Task: estimate the PET-OMat-S (machine-learned potential) result for a substitutional tellurium impurity at the chlorine site in Rb₂NbCl₆ (Fm-3m, no. 225) (substitution level 1/24).
Answer: substitutional energy 2.0 eV

Q: What does DFT (PBEsol) give for MnAl (Pm-3m, no. 221)?
A: The net spin magnetic moment per cell is 29.55 Bohr magnetons and the maximum spin magnetic moment on a single atom is 1.849 Bohr magnetons.
As measured, MnAl (τ, P4/mmm) has an ordered moment of 1.94 μB (for Mn).

Task: estimate the r2SCAN meta-GGA result for a substitutional bismuth impurity at the selenium site in PbSe₂ (I4/mcm, no. 140) (substitution level 1/16).
Answer: calculated gap between the highest occupied and lowest unoccupied levels 0.000 eV

Q: What does r2SCAN meta-GGA give for NiAgCu₂(11-20) surface (R-3m, no. 166) (film thickness 3.9 Å)?
A: The net spin moment is 0.1 μB per atom.

Task: estimate the HSE06 hybrid DFT result for In₂AlTe₄ (I-42m, no. 121).
Answer: D(E) averaged from about 0.4 eV below to about 0.4 eV above E_F 0.265 states/eV per atom

Task: estimate the DFT (PBEsol) result for a substitutional nickel impurity at the chromium site (site 2 of 3) in Cr₅B₆ (Cmmm, no. 65) (substitution level 1/20).
Answer: lattice constant a 2.914 angstrom, unit cell dimension b 20.66 angstrom, c-axis lattice parameter 2.890 angstrom, average of the 7 shortest interatomic distances from the doping site 2.131 angstrom and relative change in volume per atom 0.019 %

Task: estimate the r2SCAN meta-GGA result for a neutral phosphorus-site vacancy (site 1 of 2) in Cs₃KAu₂P₂ (Pm, no. 6) (simulation box of 32 atoms).
Answer: average outward displacement of the defect's nearest neighbors -0.133 angstrom and displacement d_max of the most displaced host atom 0.345 angstrom

Q: What does HSE06 hybrid DFT give for Zn8Se4Te3S (R3m)?
A: The volume per atom is 25 A^3/atom.

Q: What does DFT (PBEsol) give for a substitutional gallium impurity at the aluminum site (site 2 of 3) in La₂Ag₃CuAl₄ (P-4m2, no. 115) (12.5% Ga substitution)?
A: The D(E) averaged from about 0.4 eV below to about 0.4 eV above E_F is 0.618 states/eV per atom.

Q: What does HISS+SOC give for NaAg₂TlSe₂(11-20) surface (P-3m1, no. 164) (film thickness 4.5 Å)?
A: The electron affinity χ is 2.9 eV.

Task: estimate the MACE-MPA-0+D3(BJ) (machine-learned potential) result for zinc-blende GaN (F-43m, no. 216).
Answer: volume per atom 11 A^3/atom
As measured, GaN (P63mc) has a volume of 11.52 Å³/atom (diffraction).

Task: estimate the DFT (PBEsol) result for a neutral indium interstitial in In₃Ga₃AlSb₇ (Cm, no. 8) (42-atom supercell, elemental reference states) (remark: doubtful).
Answer: defect formation enthalpy ΔH_f 1.3 eV

Task: estimate the HSE06 hybrid DFT result for the (100) surface of Mg2C3 (C2/m) (18.6 Å film).
Answer: specific surface energy 1.7 J m-2

Task: estimate the PET-OMAD-S (machine-learned potential) result for a neutral palladium interstitial in PdAu₂Sn₂ (C2/c, no. 15) (30-atom supercell, elemental reference states).
Answer: defect formation enthalpy ΔH_f 0.5 eV

Task: estimate the HSE06 hybrid DFT result for a neutral ruthenium-on-tantalum antisite in Ta₂W₂Ru (I4/mmm, no. 139) (simulation box of 25 atoms).
Answer: D(E) averaged from about 0.4 eV below to about 0.4 eV above E_F 0.457 states/eV per atom

Q: What does r2SCAN+SOC give for a substitutional lead impurity at the silver site (site 6 of 7) in Pd₅Ag₇Sn₃Sb (Pm, no. 6) (substitution level 1/14)?
A: The D(E) averaged from about 0.4 eV below to about 0.4 eV above E_F is 0.355 states/eV per atom.